| Formula | Symmetry | Case | Theory | Remark | Result | experimental value |
|---|---|---|---|---|---|---|
| ordered Mg$_{0.8}$Zn$_{0.2}$O | R$\bar{3}$m, rhombohedral | under an applied pressure of 6 GPa | PBEsol | without LO-TO splitting | highest zone-center phonon frequency 691 cm⁻¹ | - |
| Ba$_2$H$_4$Pt | I4/mmm, tetragonal | - | RPA@r²SCAN | - | formation energy -0.65 eV per atom | - |
| ordered Ba$_{0.5}$Ca$_{0.5}$MoO$_4$ | I$\bar{4}$, tetragonal | - | PBEsol | doubtful | hole mass (harmonic mean over directions) 2.442 m_e | - |
| rock-salt tin(II) selenide | Fm$\bar{3}$m, cubic | ε_[111] = -3%, uniaxial | HSE06 | - | energy relative to the unstrained cell 3.738 meV/atom; uniaxial stress, positive in tension -1.461 GPa | - |
| ordered Ga$_{0.8}$Al$_{0.2}$As | I$\bar{4}$, tetragonal | - | M06-2X | - | calculated band gap 4.25 eV | Ga0.8Al0.2As (alloy, F-43m): band gap 1.7 eV (film, host layers of quantum well solar cell) |
| N$_4$V$_3$W | Cmm2, orthorhombic | - | PBEsol | - | volume 8.8 Å³ per atom | - |
| Mo$_2$S$_8$SnW | P$\bar{6}$m2, hexagonal | - | r²SCAN+D3(BJ) | without LO-TO splitting | highest zone-center phonon frequency 456 cm⁻¹ | - |
| AlCu$_3$O$_6$Sc$_2$ | C2/m, monoclinic | - | PBEsol | - | mean electronic relative permittivity 6.046; long-wavelength refractive index (mean over directions) 2.459 | - |
| Ag$_3$Al | R$\bar{3}$m, rhombohedral | - | r2SCAN | - | resistivity at 300 K 5.3 μΩ cm | Ag3Al (P4332): resistivity 36.4 μΩ cm (298 K) |
| In$_2$N$_4$SnZn | I$\bar{4}$, tetragonal | - | mBJ | - | mean electron effective mass 0.10 electron masses | - |
| ordered SrCaMgSb$_{1.5}$As$_{0.5}$ | Cm, monoclinic | - | PBEsol | - | hole mass (harmonic mean over directions) 0.292 m_e; shear modulus (Hill average) 22.68 GPa; Young's modulus (Hill average) 56.30 GPa; highest zone-centre vibration of the computed cell 268.7 cm⁻¹; Poisson's ratio (Hill average) 0.241; longitudinal speed of sound in a polycrystal 3.989 km/s | - |
| Br$_5$Cs$_4$Tl | I4, tetragonal | (001) plane strained biaxially by +0.5% | LDA | - | calculated smallest direct gap 3.615 eV | - |
| La2ZnSi | Pmc21 | - | HSEsol+SOC | - | calculated band gap 0.00 eV | - |
| ZnAu2Sn | Pm | - | PBEsol | - | formation energy -0.12 eV per atom | - |
| Ga$_2$O$_4$ScSe$_2$Y | I4mm, tetragonal | - | r2SCAN | - | hole mass (harmonic mean over directions) 0.712 m_e; highest zone-centre vibration of the computed cell 651.3 cm⁻¹; energy of mixing from YGaO2Se and ScGaO2Se in the P4mm structure -0.426 meV/atom | - |
| N$_2$OScTa | Ima2, orthorhombic | - | r2SCAN | - | volume 11.6 Å³ per atom | - |
| CdPbF6 | R-3 | - | HSE06+BSE | - | binding energy of the lowest direct exciton 1.350 eV; energy of the lowest bright exciton 3.444 eV; refractive index at 589 nm with excitons 1.714 | - |
| Al$_3$AsSb$_2$ | P3m1, trigonal | (0001) plane strained biaxially by -2.4% | HSE06 | - | calculated band gap 1.23 eV | - |
| AuCu$_4$In | F$\bar{4}$3m, cubic | - | PBEsol | - | lowest optical phonon at the zone centre (negative if imaginary) 70.83 cm⁻¹ | - |
| CsTlY2Se4 | P-6m2 | - | PET-OMAD-S (machine-learned potential) | - | bulk modulus 40 GPa | - |
| AgCu$_2$Pd$_3$ | P$\bar{3}$m1, trigonal | - | MACE-MPA-0 (machine-learned potential) | - | formation energy -0.07 eV per atom | - |
| ordered In$_{0.5}$Al$_{0.5}$Sb | P$\bar{4}$m2, tetragonal | (001) plane strained biaxially by +0.8% | PET-MAD-S 1.6+D3(BJ) (machine-learned potential) | - | volume 31.8 Å³ per atom | - |
| CoO$_2$Se$_2$Sr$_2$Zn | P3m1, trigonal | - | r2SCAN | not the ground state | largest spin moment on one atom 2.337 μB | - |
| O$_6$Ru$_2$Sr | P$\bar{3}$1m, trigonal | - | r2SCAN | - | density 5.235 g/cm³; mean distance to the nearest neighbour 1.996 Å; lattice constant a 5.257 Å; lattice constant c 5.112 Å; mean distance from the Sr site to its 6 nearest neighbours 2.537 Å | a = 5.201, c = 5.23 Å (293 K, X-ray powder diffraction) |